Computed values

With r²SCAN, we obtain for Cr<sub>2</sub>Cs<sub>2</sub>Te<sub>3</sub> [#2] (remark: the magnetic order is undecided) a largest atomic moment of 3.67 μB, a magnetisation of 0.08 T and a lead of parallel spins over the best other order of -39 meV per magnetic atom.

Calculations on Co<sub>2</sub>CrMgP<sub>2</sub> [#11] with r²SCAN yield a largest atomic moment of 2.81 μB, a magnetisation of 0.00 T, a size of the spin polarisation at Fermi level of 0.00 % and a lead of parallel spins over the best other order of -104 meV per magnetic atom.

With r²SCAN+U, we obtain for K5CaNi6O12 [P1] (remark: the magnetic order is undecided) a largest atomic moment of 1.57 μB, a magnetisation of 0.03 T and a lead of parallel spins over the best other order of -19 meV per magnetic atom.

With r²SCAN, we obtain for Co<sub>3</sub>Fe<sub>8</sub>Ni [#164] a largest atomic moment of 2.86 μB, a magnetisation of 2.41 T, a size of the spin polarisation at Fermi level of 47 % and a lead of parallel spins over the best other order of 205 meV per magnetic atom.

Calculations on MnN<sub>3</sub>V<sub>2</sub> [#63] with r²SCAN yield a largest atomic moment of 3.18 μB, a magnetisation of 0.00 T, a size of the spin polarisation at Fermi level of 0.00 % and a lead of parallel spins over the best other order of -114 meV per magnetic atom.

Calculations on O<sub>11</sub>Ru<sub>2</sub>Ti<sub>3</sub> [#2] with r²SCAN yield a largest atomic moment of 1.44 μB, a magnetisation of 0.00 T and a lead of parallel spins over the best other order of -83.5 meV per magnetic atom.

With r²SCAN+rVV10, we obtain for GeMn<sub>2</sub>Mo [#139] a largest atomic moment of 3.40 μB, a magnetisation of 0.00 T, a size of the spin polarisation at Fermi level of 0.00 % and a lead of parallel spins over the best other order of -105 meV per magnetic atom.

Calculations on Sr2AgCuO4 [C2/m] with r²SCAN+U yield a largest atomic moment of 0.49 μB and a magnetisation of 0.00 T.

Calculations on CuLuTe<sub>2</sub>Ti<sub>3</sub>Zr<sub>2</sub> [#38] with r²SCAN+rVV10 (remark: the magnetic order is undecided) yield a largest atomic moment of 0.40 μB, a magnetisation of 0.00 T, a size of the spin polarisation at Fermi level of 0.00 % and a lead of parallel spins over the best other order of -1 meV per magnetic atom.

With r²SCAN, we obtain for B<sub>4</sub>MnNd [#55] (remark: 4f moments left out) a largest atomic moment of 2.55 μB, a magnetisation of 0.00 T, a size of the spin polarisation at Fermi level of 0.00 % and a lead of parallel spins over the best other order of -34 meV per magnetic atom.

Calculations on Ba3ScRuO6 [R-3c] with r²SCAN (remark: the magnetic order is undecided) yield a largest atomic moment of 0.63 μB, a magnetisation of 0.07 T and a lead of parallel spins over the best other order of 1 meV per magnetic atom.

Calculations on Mg<sub>2</sub>N<sub>5</sub>TiVW [#186] with r²SCAN yield a largest atomic moment of 0.91 μB, a magnetisation of 0.00 T, a size of the spin polarisation at Fermi level of 0.00 % and a lead of parallel spins over the best other order of -64 meV per magnetic atom.

With r²SCAN+U, we obtain for AuFeO<sub>2</sub> [#92] a largest atomic moment of 3.72 μB, a magnetisation of 0.00 T and a lead of parallel spins over the best other order of -246 meV per magnetic atom.

Calculations on Ag<sub>2</sub>Eu<sub>3</sub>In<sub>9</sub> [#71] with r²SCAN (remark: the magnetic order is undecided) yield a largest atomic moment of 6.94 μB, a magnetisation of 0.00 T, a size of the spin polarisation at Fermi level of 0.00 % and a lead of parallel spins over the best other order of -3 meV per magnetic atom.

With r²SCAN+U, we obtain for Cu<sub>2</sub>Ge<sub>4</sub>O<sub>13</sub>Sc<sub>2</sub> [#11] a largest atomic moment of 0.72 μB, a magnetisation of 0.00 T and a lead of parallel spins over the best other order of -13 meV per magnetic atom.

With r²SCAN+U, we obtain for Ag<sub>2</sub>CuO<sub>4</sub> [#4] a largest atomic moment of 0.63 μB, a magnetisation of 0.00 T and a lead of parallel spins over the best other order of -4 meV per magnetic atom.

Calculations on NaLiMnTe2 [P3m1] with r²SCAN+rVV10 yield a largest atomic moment of 4.34 μB, a magnetisation of 0.00 T and a lead of parallel spins over the best other order of -55 meV per magnetic atom.

Calculations on GdO<sub>6</sub>Y<sub>3</sub> [#206] with r²SCAN (remark: the magnetic order is undecided) yield a largest atomic moment of 6.86 μB, a magnetisation of 0.54 T and a lead of parallel spins over the best other order of 0.0 meV per magnetic atom.

With r²SCAN+U, we obtain for CdO<sub>3</sub>V [#2] a largest atomic moment of 0.79 μB, a magnetisation of 0.20 T and a lead of parallel spins over the best other order of 2 meV per magnetic atom. When CdO3V (Pnma) is measured, the net moment is 0.2 μB/atom (roughly, at 2 K, by SQUID magnetometry, on a polycrystal).

Calculations on FeO<sub>4</sub>Sb [#14] with r²SCAN+U yield a largest atomic moment of 4.03 μB, a magnetisation of 0.00 T and a lead of parallel spins over the best other order of -80 meV per magnetic atom.

With r²SCAN, we obtain for P<sub>3</sub>STi<sub>4</sub> [#194] (remark: the magnetic order is undecided) a largest atomic moment of 0.40 μB, a magnetisation of 0.12 T, a size of the spin polarisation at Fermi level of 1 % and a lead of parallel spins over the best other order of 2 meV per magnetic atom.

With r²SCAN+rVV10, we obtain for SnTeTi<sub>4</sub> [#107] (remark: the magnetic order is undecided) a largest atomic moment of 0.71 μB, a magnetisation of 0.15 T and a size of the spin polarisation at Fermi level of 20 %.

With r²SCAN, we obtain for pyrochlore Ca<sub>2</sub>Ir<sub>2</sub>O<sub>7</sub> a largest atomic moment of 0.19 μB, a magnetisation of 0.08 T, a size of the spin polarisation at Fermi level of 51 % and a lead of parallel spins over the best other order of 4 meV per magnetic atom.

With r²SCAN, we obtain for Nb<sub>3</sub>O<sub>6</sub>Ti [#182] (remark: the magnetic order is undecided) a largest atomic moment of 0.73 μB, a magnetisation of 0.10 T and a lead of parallel spins over the best other order of 1 meV per magnetic atom.

With r²SCAN, we obtain for Co<sub>2</sub>Pt<sub>3</sub> [#139] a largest atomic moment of 2.24 μB, a magnetisation of 0.89 T, a size of the spin polarisation at Fermi level of 53 % and a lead of parallel spins over the best other order of 15 meV per magnetic atom.

With r²SCAN, we obtain for AlMnPt [#194] a largest atomic moment of 3.96 μB, a magnetisation of 1.05 T, a size of the spin polarisation at Fermi level of 1 % and a lead of parallel spins over the best other order of 5 meV per magnetic atom.

Calculations on alpha-PbO2-type F<sub>2</sub>Mn with HSE yield a largest atomic moment of 4.25 μB, a magnetisation of 0.00 T and a lead of parallel spins over the best other order of -22 meV per magnetic atom. In experiments on F2Mn (rutile, P42/mnm), the ordered moment is 5 μB (for Mn).

With r²SCAN+rVV10, we obtain for Rb2HfTe2F [P-3m1] (remark: the magnetic order is undecided) a largest atomic moment of 0.09 μB, a magnetisation of 0.01 T and a size of the spin polarisation at Fermi level of 16 %.

Calculations on MnPRb [#129] with r²SCAN+rVV10 yield a largest atomic moment of 3.91 μB, a magnetisation of 0.00 T and a lead of parallel spins over the best other order of -440 meV per magnetic atom. In experiments on it, the ordered moment is 3.87 μB (powder, for Mn, 12.5 K, neutron diffraction).

With r²SCAN, we obtain for B<sub>3</sub>FeMnNi<sub>2</sub> [#62] a largest atomic moment of 2.98 μB, a magnetisation of 0.00 T, a size of the spin polarisation at Fermi level of 0.00 % and a lead of parallel spins over the best other order of -12 meV per magnetic atom.

Calculations on N<sub>4</sub>NbSi<sub>2</sub> [#194] with r²SCAN yield a largest atomic moment of 0.37 μB, a magnetisation of 0.00 T and a lead of parallel spins over the best other order of -4 meV per magnetic atom.

Calculations on quadruple perovskite Cu<sub>3</sub>O<sub>12</sub>Sn<sub>4</sub>Sr with r²SCAN+U yield a largest atomic moment of 0.70 μB, a magnetisation of 0.15 T and a lead of parallel spins over the best other order of 1 meV per magnetic atom.